Computed values

Within r2SCAN, the (101) surface of Ba4AgIn (P4/mmm) (15.9 Å film) is found to have a calculated E_gap of 0.00 eV.

A sheet of InSnSe3 (P-31m) (2 layers) was studied in r²SCAN+D3(BJ), where its calculated E_gap equals 0.87 eV.

The (11-20) surface of PbAl2ZrO6 (P-3m1) (3.4 Å film) was studied in HISS+SOC, where its calculated E_gap equals 4.17 eV.

cubic ReAl12 (Im-3, cubic) was studied in HSE06, where its calculated E_gap equals 0.00 eV.

The (100) surface of Pd2Au6Al (C2/m) (21.1 Å film) was studied in PBEsol, where its calculated E_gap equals 0.00 eV.

A film, in (010) orientation, of Bi5Sb7 (~13 Å slab cut parallel to {11-20} of the hexagonal parent structure, with P occupying the outermost Sb sites) was studied in HSE06, where its calculated E_gap equals 0.46 eV.

Within HSE06, rhombohedral CsKO8BrCl (R3m, rhombohedral) is found to have a calculated E_gap of 5.86 eV.

Within HSE06, the (11-20) trigonal Cu2Al3 surface (P-3m1, trigonal) (slab thickness = 6.1 Å) is found to have a calculated E_gap of 0.00 eV.

Within PBEsol, the (110) tetragonal CoB surface (I41/amd, tetragonal) (slab thickness = 4.1 Å) is found to have a calculated E_gap of 0.00 eV. When bulk CoB (Pnma) is measured, the band gap is 0 eV (a metal, no gap).

Within HSE12, FePd3Ni2 (P2/m) (remark: doubtful: it relaxed to a cell whose proportions differ from the given one's by over 8%) is found to have a calculated E_gap of 0.00 eV.

Within HISS, a film, in (0001) orientation, of Ba2NiF6 (≈9-Å-thick layer with the outermost Ba substituted by Ca, indices in the ordered crystal's lattice basis) is found to have a calculated E_gap of 7.60 eV.

A sheet of MgSn3O4 (C2/m) (1 layer) was studied in HSEsol, where its calculated E_gap equals 3.11 eV.

A nanosheet of triclinic AgC2S2O6F6 (P-1, triclinic) (thickness 1 layer) was studied in HSE03, where its calculated E_gap equals 0.00 eV.

the (100) tetragonal UCuPO surface (P4/nmm, tetragonal) (slab thickness = 7.4 Å) was studied in PBEsol, where its calculated E_gap equals 0.00 eV.

the (110) cubic MgHfNiZn surface (F-43m, cubic) (slab thickness = 4.4 Å) was studied in HISS+SOC, where its calculated E_gap equals 0.00 eV.

the (10-10) rhombohedral NaLuO2 surface (R-3m, rhombohedral) (slab thickness = 3.8 Å) was studied in r²SCAN+rVV10, where its calculated E_gap equals 0.75 eV.

Within HSE12, the (010) orthorhombic Cd2ZnSe3 surface (Imm2, orthorhombic) (slab thickness = 12.6 Å) is found to have a calculated E_gap of 2.42 eV. Measurements on bulk Cd2ZnSe3 (alloy, P63mc) find a band gap of 1.99 eV (295 K, photoluminescence).

the (110) tetragonal Sc5FeZn4 surface (P4/mmm, tetragonal) (slab thickness = 4.6 Å) was studied in HSE06, where its calculated E_gap equals 0.00 eV.

Within r²SCAN+SOC, the (110) tetragonal Y3Au2Zn surface (P4/mmm, tetragonal) (slab thickness = 10.1 Å) is found to have a calculated E_gap of 0.00 eV.

tetragonal LaCoSb2 (P4/nmm, tetragonal) was studied in HSE06, where its calculated E_gap equals 0.00 eV.

A nanosheet of tetragonal Cu2STe (P4mm, tetragonal) (2 ML) was studied in LDA, where its calculated E_gap equals 0.00 eV.

Within HSE06+D3(BJ), a nanosheet of monoclinic USbAsO6 (Cm, monoclinic) (2 ML) is found to have a calculated E_gap of 2.73 eV.

cubic LaPd4Hg (F-43m, cubic) was studied in HSE06, where its calculated E_gap equals 0.00 eV.

The (010) surface of MnB4 (Pnnm) (16.0 Å film) was studied in PBEsol+DMFT, where its calculated E_gap equals 0.00 eV.